Computed values

Fr2Li3I4Br (C2/m) | HSE06 (remark: doubtful: it includes the strain energy of another functional's geometry) | mixing enthalpy with respect to C2/m Fr2Li3I5 and C2/m Fr2Li3Br5: -5.618 meV/atom
Sc2InGaN4 (R3m) | r2SCAN | static ε_r: 45.6
SrCaMgSe3 (C2/c) | r2SCAN (remark: doubtful: the cell and its end members may not have kept one structure) | mixing enthalpy with respect to Immm Ca2MgSe3 and Immm Sr2MgSe3: 8.011 meV/atom
Ti4GeC2S (P-6m2) | PET-OMat-S (machine-learned potential) | elastic constant C44: 129.3 GPa | ν_H: 0.218 | longitudinal wave speed c_L in a polycrystal: 7.804 km s⁻¹ | v_t (polycrystal): 4.688 km s⁻¹ | Debye temperature from elastic constants: 656.8 K
AgCd2GaTe4 (I-42m) | PBEsol | Debye temperature from elastic constants: 172.1 K
Ge3Pb5 (P-43m) | r2SCAN | heat of formation: 0.24 eV per atom
InGa3AlSb5 (R3m) | PET-OMAD-S (machine-learned potential) (remark: without LO-TO splitting) | highest phonon wavenumber at q = 0 (without LO–TO splitting): 316 cm⁻¹
MgAlPSe (R3m) | r2SCAN | harmonic mean of the directional hole effective masses: 0.408 mₑ
Hg5Se4Te (R3m) | r2SCAN | heat of formation: -0.23 eV per atom
Ba2LaRuO6 (P-1), biaxially strained by -0.5% in the (100) plane | PBEsol (remark: not the ground state) | maximum atom-resolved spin moment: 1.664 μ_B | elastic strain energy: 0.392 meV/atom | average in-plane stress (tensile positive): -0.810 GPa; vs expt.: unstrained Ba2LaRuO6 (P-1): ordered moment = 1.96 μB (powder, for Ru, neutron diffraction)
K6Cu2IBr3 (C2) | PET-MAD-S 1.6 (machine-learned potential) | Hill shear modulus: 6.64 GPa | Young's modulus (Voigt–Reuss–Hill average): 16.72 GPa | ν_H: 0.260 | longitudinal wave speed c_L in a polycrystal: 2.786 km s⁻¹ | v_t (polycrystal): 1.587 km s⁻¹ | Debye temperature from elastic constants: 155.9 K
Hf3TiP4 (P3m1) | r2SCAN | lattice parameter a: 3.629 Å | lattice parameter c: 12.18 Å | crystal density: 8.454 g cm⁻³ | mean distance to the closest neighbouring atom: 2.550 Å
3R-WSe2, biaxially strained by -0.5% in the (0001) plane | vdW-DF2 | V/N: 23.3 Å3/atom; vs expt.: unstrained WSe2 (P63/mmc): volume = 20.26 Å³/atom (diffraction)
MgCuIn (F-43m) | MS2 | heat of formation: -0.07 eV per atom
RbCsZn2P2 (P-3m1) | SevenNet-0 (machine-learned potential) | lowest zone-center optical phonon frequency (negative if imaginary): 43.22 cm⁻¹
MgTiTeO6 (P312) | SevenNet-l3i5 (machine-learned potential) | incompressibility: 104 GPa
C3ClN (P21/m) | r2SCAN+D3(BJ) | heat of formation: 0.61 eV per atom
GdFe2Si2 (I4/mmm) | SevenNet-l3i5 (machine-learned potential) (remark: without LO-TO splitting) | highest phonon wavenumber at q = 0 (without LO–TO splitting): 396 cm⁻¹
InScO3 (R3c) | PBEsol | static ε_r: 16.5
Sr2PoS (P4/mmm) | B3PW91 | calculated electronic band gap: 3.00 eV
Sc6AsPS4 (C2/m) | r2SCAN | heat of formation: -2.01 eV per atom
Hf2TiS3Se3 (R3) | r2SCAN+rVV10 | lowest zone-center optical phonon frequency (negative if imaginary): 59.37 cm⁻¹
Ga2AsSb (P3m1), at 8 GPa | HSE06 | calculated electronic band gap: 0.38 eV; vs expt.: GaAs0.5Sb0.5 (alloy, F-43m) at ambient pressure: band gap = 0.81 eV
Zn2HgSTe2 (Imm2), at the lattice parameters of Cd2HgSTe2 | MACE-MPA-0 (machine-learned potential) (remark: without LO-TO splitting) | highest phonon wavenumber at q = 0 (without LO–TO splitting): 194 cm⁻¹
BiSbSTe2 (Cm) | r2SCAN+D3(BJ) | calculated direct gap E_g,dir: 0.633 eV
ScAlN2 (P4/nmm) | r2SCAN | V/N: 10.0 Å3/atom
Y4Hg3Zn (P4/mmm), at 8 GPa | PBEsol | near-Fermi-level density of states (DOS, window half-width ≈ 0.2 eV): 1.057 states/eV per atom
Sr2LaCu (P4mm) | mBEEF | calculated electronic band gap: 0.00 eV
Co4Ti3Fe (Im-3m), at the lattice parameters of Co4Mn3Fe | LDA | magnetization M: 0.42 μB/atom
CsRbMgSe2 (I-4m2) | r2SCAN | strong optical absorption onset E_onset at 10 μm⁻¹: 2.785 eV | reflectance at 589 nm: 16.89 % | RI at 589 nm: 2.392 | extinction coefficient at 589 nm: 0.091 | RI at 193 nm: 1.385 | extinction coefficient at 193 nm: 1.155
CaZrN2 (R-3m) | PET-OMat-S (machine-learned potential) | V/N: 13.4 Å3/atom
CoAsO4 (C2/m), biaxially strained by -2.4% in the (100) plane | r2SCAN+rVV10 | elastic strain energy: 21.15 meV/atom | average in-plane stress (tensile positive): -14.31 GPa